* rhombohedral N3W2Zr (space group R32, #155), constrained to the TiW2N3 lattice: PBEsol phonon-induced electrical resistivity parallel to the basal plane at 300 K 19.68 μΩ cm, phonon contribution to the c-axis resistivity at 300 K 28.48 μΩ cm, electron-phonon coupling strength λ 0.451, electron mean free path (EMFP) at 300 K 6.326 nm
* cubic AgCuInSc (space group F-43m, #216), -1% (001) biaxial strain: r²SCAN+SOC D(E) averaged from about 0.2 eV below to about 0.2 eV above E_F 0.358 states/eV per atom, average Fermi velocity 6.182 10⁵ m/s, elastic strain energy 0.865 meV per atom, average of the two in-plane principal stresses (tension taken as positive) -0.730 GPa
* rhombohedral As2B5P2Sb (space group R3m, #160): HSE06 CBM effective mass 0.30 mₑ
* tetragonal LiO4Rb2Tc (space group I-4, #82): r²SCAN+D3(BJ) (remark: doubtful) static dielectric constant κ 8.5
* tetragonal RhTa5 (space group P4/mmm, #123): PBEsol+DMFT calculated E_g 0.00 eV
* delta′-NbN (space group P63/mmc), +0.75% uniaxial strain along [1-100]: CHGNet 0.3.0 (machine-learned potential) atomic volume 10.9 A^3/atom [expt.: unstrained NbN (P63/mmc): volume = 10.55 Å³/atom (diffraction)]
* orthorhombic CdHgSTe (space group Pmm2, #25), -0.8% (001) biaxial strain: r²SCAN elastic strain energy 0.497 meV per atom, average of the two in-plane principal stresses (tension taken as positive) -0.330 GPa
* orthorhombic AgAlS2 (space group Pna2_1, #33), under 2 GPa: r²SCAN+D4 atomic volume 20.5 A^3/atom [expt.: AgAlS2 (P3m1) at ambient pressure: volume = 18.14 Å³/atom (diffraction)]
* cubic HfInNiRh (space group F-43m, #216): HSE06 (remark: without LO-TO splitting) top zone-centre optical mode 177 1/cm
* tetragonal CsGa2LiS4 (space group I-4, #82): r²SCAN ρ_calc 3.338 g/cm^3, average nearest-neighbor distance 2.475 angstrom, lattice parameter along the a axis 6.648 angstrom, unit-cell parameter c 9.173 angstrom, ⟨d⟩ from the Cs site to its 4 NNs 3.224 angstrom
* tetragonal Pb4Sr (space group I4/mmm, #139): HSE06 atomic volume 35.8 A^3/atom
* tetragonal F3KRb2 (space group I4/mmm, #139): MS1 calculated E_g 3.74 eV
* In6As2PSb3 (space group C2/m): LDA D(E) averaged from about 0.4 eV below to about 0.4 eV above E_F 0.480 states/eV per atom
* cubic Pd7Ti (space group Fm-3m, #225), -1.5% (001) biaxial strain: r²SCAN D(E) averaged from about 0.2 eV below to about 0.2 eV above E_F 0.978 states/eV per atom, elastic strain energy 3.321 meV per atom, average of the two in-plane principal stresses (tension taken as positive) -2.686 GPa
* tetragonal Al2Se5 (space group I4/m, #87): DD-r²SCANH calculated E_g 2.50 eV
* monoclinic AlGaIn2SeTe3 (space group Cm, #8): LDA atomic volume 28.1 A^3/atom
* monoclinic GaNbO4 (space group C2/m, #12): SevenNet-l3i5+D3(BJ) (machine-learned potential) formation energy from the elements -2.26 eV atom⁻¹
* orthorhombic Co2CuMg3 (space group Cmmm, #65): r²SCAN ρ_calc 5.082 g/cm^3, average nearest-neighbor distance 2.594 angstrom, lattice parameter along the a axis 4.222 angstrom, unit-cell parameter b 12.65 angstrom, unit-cell parameter c 3.112 angstrom, ⟨d⟩ from the Co site to its 14 NNs 2.793 angstrom
* Li3PSSe3 (space group Cm): PBEsol lowest Γ-point phonon frequency excluding acoustic modes (imaginary reported as negative) 51.61 1/cm, average ε_∞ 5.181, direction-averaged n(0) 2.276
* orthorhombic AgI (space group Cmme, #67): rVV10 ρ_calc 5.643 g/cm^3, average nearest-neighbor distance 2.702 angstrom, lattice parameter along the a axis 5.988 angstrom, unit-cell parameter b 6.586 angstrom, unit-cell parameter c 7.006 angstrom, ⟨d⟩ from the Ag site to its 6 NNs 2.996 angstrom [expt.: AgI (phase not stated): density = 5.67 g/cm³ (298 K)]
* C38-type AlGeMn: r²SCAN D(E) averaged from about 0.2 eV below to about 0.2 eV above E_F 0.326 states/eV per atom, DOS spin polarization near E_F 47.01 %, largest atomic spin magnetic moment 2.599 Bohr magnetons [expt.: ordered moment = 1.7 μB (Cu2Sb type, for Mn, M(I) site)]
* cubic BiHfRh (space group F-43m, #216), constrained to the HfRhSb lattice: LDA lowest Γ-point phonon frequency excluding acoustic modes (imaginary reported as negative) 155.1 1/cm, Δn (n_e − n_o) 0.000
* rhombohedral HfMgN2 (space group R-3m, #166), under 2.5 GPa: r²SCAN (remark: without LO-TO splitting) top zone-centre optical mode 676 1/cm
* cubic GaH4Rb (space group F-43m, #216), biaxially strained by +1% in the (111) plane, cell otherwise fixed: PBEsol static dielectric constant κ 6.0